Simulation summary

DFT (r2SCAN) run on Sc7InO12 in Pm finished: mean high-frequency relative permittivity = 5.082, polarization-averaged long-wavelength refractive index = 2.254
DFT (PBEsol) run on Al2SnSe in #122, under biaxial strain of +3% in the (110) plane (remark: doubtful) finished: mean high-frequency relative permittivity = 14.34, polarization-averaged long-wavelength refractive index = 3.787
HLE16 run on MgAg2SiSe2S2 in Pc finished: mean high-frequency relative permittivity = 4.562, polarization-averaged long-wavelength refractive index = 2.136
DFT (r2SCAN) run on AlSiO3 in P-31m finished: mean high-frequency relative permittivity = 3.039, polarization-averaged long-wavelength refractive index = 1.743, birefringence Δn (ne − no) = -0.032
DFT (PBEsol) run on TiPdGe in F-43m (remark: doubtful) finished: mean high-frequency relative permittivity = 21.58, polarization-averaged long-wavelength refractive index = 4.646
DFT (PBEsol) run on Mg2CdHgS2Se2 in #25 (remark: doubtful) finished: mean high-frequency relative permittivity = 6.270, polarization-averaged long-wavelength refractive index = 2.504
DFT (PBEsol) run on Na2InSbIBr5 in #1 finished: mean high-frequency relative permittivity = 5.283, polarization-averaged long-wavelength refractive index = 2.299
r2SCAN+D3(BJ)-ATM run on NaLuBi2O6 in R3 (remark: doubtful) finished: mean high-frequency relative permittivity = 5.965, polarization-averaged long-wavelength refractive index = 2.442
DFT (PBEsol) run on BaSrIn4O8 in #162 (remark: doubtful) finished: mean high-frequency relative permittivity = 4.245, polarization-averaged long-wavelength refractive index = 2.060
DFT (PBEsol) run on CsZnSbBr6 in #149 finished: mean high-frequency relative permittivity = 3.736, polarization-averaged long-wavelength refractive index = 1.933, birefringence Δn (ne − no) = -0.292
DFT (PBEsol) run on zirconium(IV) nitride in #166 (remark: doubtful) finished: mean high-frequency relative permittivity = 11.22, polarization-averaged long-wavelength refractive index = 3.350 [measured: Zr3N4 (phase not stated): refractive index 3.2]
r2SCAN+D3(BJ)-ATM run on Li7TaO6 in #146 finished: mean high-frequency relative permittivity = 3.236, polarization-averaged long-wavelength refractive index = 1.799, birefringence Δn (ne − no) = 0.039
r2SCAN+D3(BJ)-ATM run on STO in #11, +3% axial strain along [001] at fixed cross-section finished: mean high-frequency relative permittivity = 3.311, polarization-averaged long-wavelength refractive index = 1.820 [measured: unstrained SrTiO3 (Pm-3m): electronic permittivity 6.2 (square of refractive index); unstrained SrTiO3 (cubic perovskite, Pm-3m): refractive index 2.38 (single crystal, n0)]
r2SCAN+D3(BJ) run on Ba2Sr3CaO6 in #12 finished: mean high-frequency relative permittivity = 3.704, polarization-averaged long-wavelength refractive index = 1.925
SG4 run on Mg3HgSSe3 in #38 (remark: doubtful) finished: mean high-frequency relative permittivity = 5.910, polarization-averaged long-wavelength refractive index = 2.431
r2SCAN+D3(BJ) run on zinc blende beryllium telluride finished: mean high-frequency relative permittivity = 6.917, polarization-averaged long-wavelength refractive index = 2.630, birefringence Δn (ne − no) = 0.000 [measured: electronic permittivity 6.9, refractive index 2.65 (at 589 nm)]